DFT results

| formula | space group | system | theory | remark | result | lab value |
|---|---|---|---|---|---|---|
| trigonal Ce2N2Te | #164 | - | r2SCAN+rVV10 | - | crystal density 7.19 g/cm3; decomposition energy (negative if stable) 76 meV per atom; energy of cohesion 5.91 eV atom⁻¹ | - |
| Ru: the Ru(0001) surface with 1 F and 2 H added, structure c3e114 | - | - | Our DFT code (PBEsol) | - | energy relative to the initial configuration -3.80 eV | - |
| CeNiGa | Pnma | - | r²SCAN | - | volume 18.3 Å3/atom | - |
| tetragonal CeRh2Si2(103) surface | #139 | - | PBE | - | surface energy 1.47 J/m² | - |
| H in Mo doped with 10 ppm Ti at T = 85 °C | - | - | PBE | - | trap-site binding energy 0.206 eV | - |
| AlTaO4 | P2/c | (010) surface | r²SCAN | - | surface energy 1.17 J/m² | - |
| orthorhombic rhodium orthovanadate (RhVO4) | #63 | Ge_V | r2SCAN, against HSE06's band edges | - | acceptor level above the VBM 0.16 eV; distance of the deepest charge transition level from the closer band edge 0.16 eV | - |
| hexagonal molybdenum monoarsenide (MoAs) | #187 | - | r²SCAN | - | E_form -0.27 eV atom⁻¹ | - |
| monoclinic RaPTe3 | #14 | - | HSE06 | - | calculated minimum vertical gap between the valence and conduction bands 1.89 eV | - |
| GaAs grown at 600 °C (anion share 0.5) with Be at a doping level of 10^17.4 cm⁻³ | - | - | HSE (33% exact exchange) defect and phase energies with PBEsol corrections in mass action | in holes, at the solubility limit | base-10 logarithm of the doping limit per cm³ 19.53 | - |
| cubic CaAuBi | - | - | PBE | - | E_form -0.74 eV atom⁻¹ | - |
| AlB2-type YB2 | P6/mmm | (11-21) surface | PBE | - | surface energy 1.93 J/m² | - |
| monoclinic titanium triselenide (TiSe3) | #11 | - | vdW-DF-cx | - | E_form -0.71 eV atom⁻¹ | - |
| monoclinic YBiO4 | #13 | - | HSE06 | - | calculated minimum vertical gap between the valence and conduction bands 2.26 eV | - |
| monoclinic AgBiO2 | #11 | - | r2SCAN+rVV10 | - | total magnetic moment per atom 0.00 μ_B/atom | - |
| orthorhombic YAgSe2 | #19 | - | r2SCAN+rVV10 | - | crystal density 6.02 g/cm3; decomposition energy (negative if stable) 13 meV per atom; energy of cohesion 4.65 eV atom⁻¹ | density = 5.79 g/cm³ (orthorhombic, AgErSe2 type, X-ray density) |
| orthorhombic Ba2Ca2Al3Si3(001) surface | #38 | - | PBE | - | surface energy 0.19 J/m² | - |
| Zn4In3Al5Se16 | P-4 | - | r2SCAN+rVV10 | - | E_form -0.88 eV atom⁻¹ | - |
| rhombohedral Ba2Hf5Be12 | #166 | - | r²SCAN | - | volume 16.6 Å3/atom | - |
| monoclinic MgIn2O2Cl4 | #12 | - | vdW-DF-cx | - | total magnetic moment per atom 0.00 μ_B/atom | - |
| orthorhombic Ba2YAlPo5 | #36 | - | r²SCAN | - | crystal density 6.82 g/cm3; decomposition energy (negative if stable) 2 meV per atom; energy of cohesion 3.85 eV atom⁻¹ | - |
| 4H-SiC, doped with 10^19.45 cm⁻³ B, grown at 2200 °C with anion share 1 and 10^−1 bar of hydrogen | - | - | VASP (PBEsol with hybrid band edges) | hydrogen from H2 or its compound with the anion, whichever gives it the lower chemical potential | log10 of the free hole concentration p in cm⁻³ 16.85; log10 of the compensating charge density in e/cm³ 16.99; dopant chemical potential relative to saturation -0.182 eV | - |
| Ga2AsSb | - | - | VASP (mBJ) | - | log10 of the phononless electron Auger coefficient -30.73 cm⁶/s; log₁₀ C_p (direct Auger) -27.94 cm⁶/s; energy of the lowest X or L valley above the Γ valley 0.0842 eV | - |
| zinc monoxide (ZnO) | - | (10-10)-oriented surface | r2SCAN+rVV10 | - | IP 5.90 eV | ionisation energy = 7.82 eV ((10-10) face) |
| tetragonal ordered Ba0.2Ca0.8Te | #87 | - | HSE06 | - | calculated band gap 2.27 eV | - |
| Ru4SiP | P21/m | - | r²SCAN | - | crystal density 9.69 g/cm3; decomposition energy (negative if stable) 25 meV per atom; energy of cohesion 5.97 eV atom⁻¹; density of states at the Fermi energy 0.74 per eV per atom | - |
| C15 ZrV2 | - | - | r²SCAN | - | volume 17.0 Å3/atom | volume = 17.15 Å³/atom (diffraction) |
| threefold-coordinated N adjacent to Nb in 2.75 nm HfO2 on 1 nm SiO2 | - | - | PBEsol | - | equivalent oxide thickness (EOT) 1.62 nm | - |
| tetragonal ZnIn2Te2O10 | #136 | - | r²SCAN | - | volume 11.9 Å3/atom | - |
| orthorhombic BaCdGeS4 | #40 | - | PBEsol | - | crystal density 4.12 g/cm3 | BaCdGeS4 (orthorhombic, Fdd2): density = 4.056 g/cm³ (X-ray density) |
| LaIrGe2 | Immm | - | PBEsol | - | E_form -0.84 eV atom⁻¹ | - |
| simple cubic arsenic | - | - | r²SCAN | - | total magnetic moment per atom 0.00 μ_B/atom | - |